We ran PBE+D3(BJ) on WMoS2Se2 (Pm, no. 6) (-1.5% biaxial strain parallel to (001)) and found that its lowest optical phonon frequency at Γ (imaginary shown as negative) is 127.0 cm⁻¹. We ran PET-OMAD-S (machine-learned potential) on In5AlN6 (P-4m2, no. 115) and found that its volume per atom is 14.6 A^3/atom. We ran HSE06@PBE on cubic arsenic(III) oxide and found that its calculated VBM–CBM gap is 5.36 eV. In the lab, As2O3 (Fd-3m) shows a band gap of 4.0 eV (senarmontite type). When Ti3N2O3 (Cm, no. 8) is calculated with DFT (PBE) (remark: doubtful), the directional harmonic mean hole mass ⟨1/mh*⟩⁻¹ is 1.025 mₑ. We ran DFT (PBEsol) on petedunnite (CaZnSi2O6) and found that its lowest optical phonon frequency at Γ (imaginary shown as negative) is 103.6 cm⁻¹, its direction-averaged optical dielectric constant is 3.307 and its polarization-averaged long-wavelength refractive index is 1.819. When CaZnSi2O6 (C2/c) is measured, the refractive index is 1.72 (powder, at 589 nm, middle principal value, optical microscopy). When A15 Ta3Au (-3% biaxial strain parallel to (110)) is calculated with SevenNet-0 (machine-learned potential), the energy difference ΔE with respect to the unstrained lattice is 18.93 meV per atom and the average in-plane normal stress (+ tensile, − compressive) is -5.658 GPa. We ran PBE0@PBE on lanthanum yttrium oxide (P3m1, no. 156) and found that its calculated VBM–CBM gap is 6.61 eV. We ran WC on CuPt-type In0.5Ga0.5P (under uniaxial strain of +1.5% in the [0001] direction, other dimensions fixed) and found that its directional harmonic mean hole mass ⟨1/mh*⟩⁻¹ is 0.141 mₑ. We ran DFT (PBE) on RbCa4AsO3 (P-6m2, no. 187) and found that its calculated VBM–CBM gap is 1.33 eV. When RuCu (R-3m, no. 166) is calculated with PET-OMAD-S (machine-learned potential), the bulk elastic modulus is 225 GPa. When NaNbO3 (Pm-3m) is calculated with GW (G0W0 from PBE), the calculated VBM–CBM gap is 2.60 eV. In the lab, it shows an optical gap of 3.29 eV (cubic, powder, polymerised gel synthesis, UV-visible absorption). When hafnium diselenide (P63/mmc, no. 194) is calculated with DFT (PBEsol), the calculated VBM–CBM gap is 0.00 eV. When HfSe2 (P-3m1) is measured, the band gap is 1.0 eV (295 K, scanning tunnelling spectroscopy).